Compound & Space group & System & Functional & Remark & Result & experiment \\
\hline
ZnCuMg4 (100) surface & #97 & 16.4 Å film & optB88-vdW & doubtful & D(E) averaged from about 0.2 eV below to about 0.2 eV above E_F 0.404 states/eV per atom & - \\
zinc-blende indium(III) phosphide & #216 & - & Vashishta (force field) & - & volume 25 Å³/atom & volume 25.03 Å³/atom (diffraction) \\
SnS & P212121 & (001) surface, 19.4 Å film & MS0 & - & electron affinity 3.7 eV & SnS (Pnma): electron affinity 3.65 eV (single crystal, 300 K, XPS and IPES) \\
Sn6B3O9Br2Cl & #146 & - & DFT (r2SCAN) & - & volume 19 Å³/atom & - \\
Ta3VCr2Co2 & I4mm & - & PET-OMat-S (machine-learned potential) & - & E_f -0.1 eV per atom & - \\
CuAg3Co2 (11-20) surface & #156 & 4.0 Å film & HSE12s & - & theoretical bandgap 0.0 eV & - \\
Zn12Ag3Ti & #123 & - & hybrid DFT (HSE06) & - & D(E) averaged from about 0.4 eV below to about 0.4 eV above E_F 0.237 states/eV per atom & - \\
AlZn2NaSeS3 & #8 & - & DFT-LDA & - & volume 21 Å³/atom & - \\
Ni4Pd4Co & #139 & - & hybrid DFT (HSE06) & - & theoretical bandgap 0.0 eV & - \\
Ni2Pd5 & #139 & - & MEAM (force field) & without LO-TO splitting & highest Γ-point phonon frequency 262 1/cm & - \\
hafnium germanate & #15 & neutral v_O, 24-atom cell, from the pure elements & DFT (PBEsol) & doubtful: it relaxed to a cell whose proportions differ from the given one's by over 8% & E_form 4.0 eV & - \\
CaSrNI & #186 & S_I, 1 in 8 & PBEsol+SOC & - & net spin magnetic moment per cell 0.956 Bohr magnetons; largest on-site spin moment 0.206 Bohr magnetons; magnitude of the largest atomic orbital magnetic moment 0.002 Bohr magnetons & - \\